DFT results

| Crystal | Symmetry | Theory | Superconducting temperature by isotropic Eliashberg theory [K] | observed |
|---|---|---|---|---|
| platinum telluride (PtTe) | R-3m | isotropic Eliashberg theory in PBEsol | 0.4 | superconducting temperature = 0.57 K (by resistivity, susceptibility and heat capacity, on single crystals) |
| ThTl3 | Pm-3m | isotropic Eliashberg theory in PBEsol | 0.2 | superconducting temperature = 0.87 K |
| L10 PtZn | P4/mmm | isotropic Eliashberg theory in PBEsol | 0.0 | - |
| Heusler Ru2TiAl | Fm-3m | isotropic Eliashberg theory in PBEsol | 1.6 | - |
| Mo-Re compound Mo3Re | Fm-3m | isotropic Eliashberg theory in PBEsol | 12.9 | Mo3Re (phase not stated): superconducting temperature = 10 K |
| Nb-Rh-In compound Nb6RhIn | Pm-3 | isotropic Eliashberg theory in r²SCAN | 15.3 | - |
| scandium tin nitride (Sc3SnN) | Pm-3m | isotropic Eliashberg theory in PBEsol | 0.2 | - |
| Ca-Au-Cd compound CaAuCd2 | Cmcm | isotropic Eliashberg theory in PBEsol | 0.0 | - |
| LaRu2Ga2H | P4/mmm | isotropic Eliashberg theory in PBEsol | 9.9 | - |
| BaRu2Sb2 | I4/mmm | isotropic Eliashberg theory in PBEsol | 0.0 | - |
| Li-Ti-Zn compound Li2TiZn3 | P4/mmm | isotropic Eliashberg theory in PBEsol | 0.5 | - |
| Mg2TlPb | Fm-3m | isotropic Eliashberg theory in PBEsol | 2.6 | - |
| bismuth platinum telluride (BiPtTe) | P3m1 | isotropic Eliashberg theory in PBEsol | 1.0 | BiPtTe (pyrite type): superconducting temperature = 1.15 K |
| Cu3Au-type NaPb3 | - | isotropic Eliashberg theory in PBEsol | 4.3 | superconducting temperature = 5.62 K (cubic, compound has a homogeneity range) |
| PtMoS | P4/nmm | isotropic Eliashberg theory in PBEsol | 0.0 | - |
| Ti3Nb3HgIn | Pmm2 | isotropic Eliashberg theory in PBEsol | 1.7 | - |
| titanium mercury carbide (Ti3HgC) | Pm-3m | isotropic Eliashberg theory in PBEsol | 0.0 | - |
| Zr-Ru compound Zr3Ru | P4/mmm | isotropic Eliashberg theory in PBEsol | 1.7 | - |
| fluorite-type ScH2 | Fm-3m | isotropic Eliashberg theory in PBEsol | 0.0 | - |
| strontium platinum antimonide (SrPtSb) | P-6m2 | isotropic Eliashberg theory in PBEsol | 0.9 | - |
| thorium antimonide (ThSb2) | P4/nmm | isotropic Eliashberg theory in PBEsol | 0.0 | - |
| Ni-Pt-In compound Ni2PtIn5 | R-3m | isotropic Eliashberg theory in PBEsol | 0.0 | - |
| yttrium rhodium boride (YRh3B2) | P6/mmm | isotropic Eliashberg theory in PBEsol | 2.7 | - |
| Br2 C1 Ti2 | P-3m1 | isotropic Eliashberg theory in PBEsol | 0.0 | - |
| Ti-Cu-Zn compound TiCu2Zn | Fm-3m | isotropic Eliashberg theory in r²SCAN | 0.0 | - |
| lanthanum iridium germanide (LaIr2Ge2) | I4/mmm | isotropic Eliashberg theory in PBEsol | 0.0 | LaIr2Ge2 (P4/nmm): superconducting temperature = 1.5 K |
| lithium palladium silicide (Li2PdSi) | F-43m | isotropic Eliashberg theory in PBEsol | 0.6 | - |
| Sc2InC | R-3m | isotropic Eliashberg theory in PBEsol | 0.0 | - |
| Zr2Ta5In | P4/mmm | isotropic Eliashberg theory in PBEsol | 8.2 | - |
| La3Sb2Te | Immm | isotropic Eliashberg theory in PBEsol | 0.0 | - |
| Zr-W-Re compound ZrWRe | Imma | isotropic Eliashberg theory in PBEsol | 0.8 | - |
| barium beryllium silicide (Ba2BeSi3) | Imm2 | isotropic Eliashberg theory in PBEsol | 0.5 | - |